Calculated properties

GaIn3P3As (space group Cm, monoclinic) was studied in r2SCAN, where its volume equals 24.9 Å³/atom.
M'-TaYO4 (space group P2/c, monoclinic) was studied in r2SCAN, where its lowest optical phonon at the zone centre (negative if imaginary) equals 119.6 cm⁻¹.
Within HSE06, AlCuY (space group C2/m, monoclinic) (on the lattice of YCuZn) is found to have a calculated band gap of 0.00 eV.
Within HSE06, TiSrN2 (space group R-3m, rhombohedral) (on the lattice of SrHfN2) is found to have a calculated smallest direct gap of 1.632 eV. As measured, unstrained TiSrN2 (P4/nmm) has a band gap of 1.63 eV (polycrystal, optical absorption edge).
Within TM, LuPdCuSn (space group F-43m) is found to have a density of states within about 0.2 eV of the Fermi level of 0.324 states/eV per atom and a mean Fermi velocity of 6.258 10⁵ m/s.
Within HSE06, Cd2Mg2KSb3 (space group R-3m, rhombohedral) is found to have a mean electron mass of 0.13 m_e.
KRb2TeF (space group P4/mmm) was studied in N12-SX, where its calculated smallest direct gap equals 3.066 eV.
AlPtNb6 (space group Pm-3, cubic) was studied in r2SCAN, where its calculated band gap equals 0.00 eV.
TaCu3Te4 (space group P-43m, cubic) was studied in PBEsol, where its energy of formation equals -0.22 eV/atom.
Within BEEF-vdW, ZrTlLiF6 (space group P312, trigonal) (+3% biaxial strain in the (0001) plane) is found to have a volume of 19.0 Å³/atom.
MnGe (space group P6/mmm) was studied in HISS (remark: doubtful), where its lowest optical phonon at the zone centre (negative if imaginary) equals 83.68 cm⁻¹.
Cu2MgGeTe4 (space group I-42m, tetragonal) (+4.5% biaxial strain in the (001) plane) was studied in MACE-MPA-0 (machine-learned potential), where its lowest optical phonon at the zone centre (negative if imaginary) equals 49.62 cm⁻¹.